Ga<sub>2</sub>S<sub>3</sub> (digallium trisulfide) (Imm2, No. 44) by hybrid DFT (HSE06) → calculated E<sub>gap</sub> 2.6 eV [experimental value: Ga2S3 (Cc): band gap 3.2 eV]
Cu<sub>2</sub>MgSiS<sub>4</sub> (I-42m, No. 121) by r2SCAN+rVV10 → calculated E<sub>gap</sub> 2.1 eV [experimental value: Cu2MgSiS4 (Pmn21): band gap 3.2 eV (powder, UV/Vis/NIR diffuse reflectance)]